Crystal & Space group & Case & Theory & Remark & Result & expt. \\
\hline
ottemannite tin sesquisulfide & Pnma & - & DFT (LDA) & doubtful & effective mass of electrons 0.51 m_e & - \\
BiInAg$_{7}$Au & Pm & - & vdW-DF-C09 & - & volume 19.3 A^3/atom & - \\
ZrHf$_{3}$O$_{8}$ & P-42m & - & DFT (LDA) & doubtful: it includes the strain energy of another functional's geometry & energy relative to the Amm2 ordering 0.029 meV per atom & - \\
Hg$_{3}$Cd$_{3}$S$_{5}$Se & Cm & - & PBE+D3(BJ) & doubtful: it includes the strain energy of another functional's geometry & E$_{form}$ -0.45 eV per atom & - \\
PtRhMo$_{2}$ & P3m1 & - & DFT (r2SCAN) & - & electronic DOS in a window of about ±0.2 eV centered on the Fermi energy 1.005 states/eV per atom & - \\
Pd$_{2}$ThSi$_{2}$ & I4/mmm & - & LAK & - & electronic DOS in a window of about ±0.2 eV centered on the Fermi energy 0.419 states/eV per atom & - \\
Zn$_{2}$Sn$_{3}$CdO$_{6}$ & P4mm & - & PBE+D3(BJ) & doubtful: the gap is so narrow that the bands may be inverted & effective mass of electrons 0.67 m_e & - \\
zinc-blende GaBi & F-43m & - & DFT-PBEsol & - & bulk modulus K 42 GPa & - \\
TiLaO$_{2}$Se & P4/mmm & - & SevenNet-0 (machine-learned potential) & - & G$_{Hill}$ 44.72 GPa; modulus of elasticity (Hill average) 121.4 GPa; elastic stiffness c11 262.7 GPa; elastic stiffness c12 180.1 GPa; elastic stiffness c13 63.67 GPa; elastic stiffness c33 193.2 GPa & - \\
AlCuAgPt & Pmmm & ε_[010] = -1.6%, uniaxial & EAM (force field) & doubtful: it relaxed to a cell whose proportions differ from the given one's by over 8% & volume 14.6 A^3/atom & - \\
InAlAs2 & P3m1 & +1.2% uniaxial strain along [0001] & optB88-vdW & - & computed energy band gap 0.43 eV & - \\
BaSrTi2O6 & Cm & -1% uniaxial strain along [100] & DFT-PBEsol & - & volume 12.3 A^3/atom & - \\
Mo$_{3}$NbN$_{4}$ & C2/m & - & DFT-PBEsol & - & volume 10.0 A^3/atom & - \\
NbGaRb$_{4}$F$_{12}$ & P-3m1 & - & DFT-PBEsol & - & elastic stiffness c33 12.92 GPa; elastic stiffness c44 1.62 GPa & - \\
Mg4GeSiO8 & F-43m & on the lattice of Mg4SnSiO8 & DFT-PBEsol & - & bulk modulus K 128 GPa & - \\
RbSbF$_{6}$ (rubidium hexafluoroantimonate) & R-3 & in the CsSbF$_{6}$ lattice & PBE0@PBE & - & computed energy band gap 8.18 eV & - \\
Sn$_{4}$Cu & Ccce & -3% (010) biaxial strain & DFT-PBEsol & - & electronic DOS in a window of about ±0.2 eV centered on the Fermi energy 0.438 states/eV per atom & - \\
L12 CuAu$_{3}$ & - & [001] axis strained by +2%, remaining dimensions unchanged & EAM (force field) & - & min. optical phonon freq. at Γ (imag. as negative) 76.04 cm⁻¹ & - \\
Co2Si-type dinickel germanide & - & - & DFT-PBEsol & - & lattice parameter a 5.048 Å; lattice parameter b 3.791 Å; cell length c 7.186 Å; crystallographic density D$_{x}$ 9.179 g cm⁻³; nearest-neighbor distance averaged over all atoms 2.360 Å & - \\
AlIn$_{2}$Sb$_{3}$ & P3m1 & - & DFT-PBEsol & - & volume 32.8 A^3/atom & - \\
Cd$_{2}$BaP$_{2}$ & P-3m1 & +0.5% (11-20) biaxial strain & DFT-PBE & doubtful & effective mass of electrons 0.09 m_e & - \\
AlGaN$_{2}$ & P3m1 & -0.75% (0001) biaxial strain & DFT-PBE & - & lattice parameter a 3.149 Å; cell length c 5.165 Å; crystallographic density D$_{x}$ 4.669 g cm⁻³; nearest-neighbor distance averaged over all atoms 1.917 Å; shortest Al–X distance (X in the first shell) 1.907 Å; longest center-to-vertex distance in the Al coordination polyhedron 1.911 Å & - \\
3C-barium ruthenate & - & [110], [001] shear strain component = +2.25% & DFT-PBE & - & net magnetic moment μ 0.42 Bohr magnetons per atom & unstrained BaRuO3 (3C cubic perovskite, Pm-3m): saturation moment per atom = 0.16 μB \\
Zn$_{4}$MgO$_{5}$ & Cm & -3.6% (100) biaxial strain & DFT-PBE & - & lattice parameter a 10.86 Å; lattice parameter b 3.158 Å; cell length c 7.714 Å; crystallographic density D$_{x}$ 5.102 g cm⁻³; nearest-neighbor distance averaged over all atoms 1.973 Å; shortest Zn–X distance (X in the first shell) 1.978 Å & - \\